Simulation summary

KScTeSe (P1, no. 1); TM; hole eff. mass (directional harmonic avg.) 0.368 mₑ; excess enthalpy over a mechanical mixture of R3̄m KScSe₂ and R3̄m KScTe₂ 17.26 meV atom⁻¹
K₂InCl₅ (C2, no. 5), at the lattice parameters of K₂InBr₅; DFT-PBEsol; softest optical mode frequency at q = 0 (negative if unstable) 36.09 cm^-1
In3AlAs2Sb2 (Fmm2); r²SCAN0; theoretical Eg (direct) 1.232 eV
MgTi₂Au₃ (P4/mmm, no. 123); DFT-PBEsol; formation enthalpy -0.46 eV/atom
Lu₄N₂Te₂Se (C2/m, no. 12); DFT-PBEsol (remark: doubtful); average ε∞ 8.982; n_avg (long-wavelength limit, mean over directions) 2.997
ordered Sn₀.₅Ge₀.₅O₂ (Pmmm, no. 47), [100] axis strained uniaxially by +4.5%; DFT (LDA); total energy per atom referenced to zero strain 20.83 meV atom⁻¹; uniaxial stress (+ tensile, − compressive) 13.76 GPa
NaAgAlF₆ (C2, no. 5); SOGGA; formation enthalpy -2.48 eV/atom
AuIn3As2Te2 (P-4m2), at 6 GPa; hybrid DFT (HSE06); atomic volume 28.1 Å³ per atom
Li₄AgCl₅ (R3m, no. 160); vdW-DF-C09; softest optical mode frequency at q = 0 (negative if unstable) 11.11 cm^-1
FeZn₃Te₄ (P4̄2m, no. 111); DFT-PBEsol; polycrystalline transverse sound velocity 1.913 km/s; ΘD (elastic) 211.2 K
β-arsenic tritelluride (R3̄m, no. 166), biaxially strained by +0.8% in the (0001) plane; HSE06+D3(BJ); atomic volume 26.2 Å³ per atom [experiment: unstrained As2Te3 (C2/m): volume 28.47 Å³/atom (diffraction)]
ordered Rb₀.₅Li₀.₅GaS₂ (I4̄, no. 82), +3% (100) biaxial strain, out-of-plane dimension fixed; PET-OMAD-S (machine-learned potential); softest optical mode frequency at q = 0 (negative if unstable) -44.74 cm^-1
Mg₇S₃SeTe₃ (R3m, no. 160); SG4 (remark: doubtful: it includes the strain energy of another functional's geometry); formation enthalpy -0.99 eV/atom
ordered Zr₀.₅Ti₃.₅CN (Imm2, no. 44); OFR2; average DOS within approximately ±0.4 eV of the Fermi level 0.579 states/eV per atom; excess enthalpy over a mechanical mixture of Cmmm Zr₄CN and Cmmm Ti₄CN 23.19 meV atom⁻¹
Ti₃C (R3̄c, no. 167); DFT (r2SCAN); average DOS within approximately ±0.2 eV of the Fermi level 0.712 states/eV per atom
SnHf₄O₉ (C2, no. 5); DFT-PBEsol; softest optical mode frequency at q = 0 (negative if unstable) -35.91 cm^-1; average ε∞ 4.199; n_avg (long-wavelength limit, mean over directions) 2.049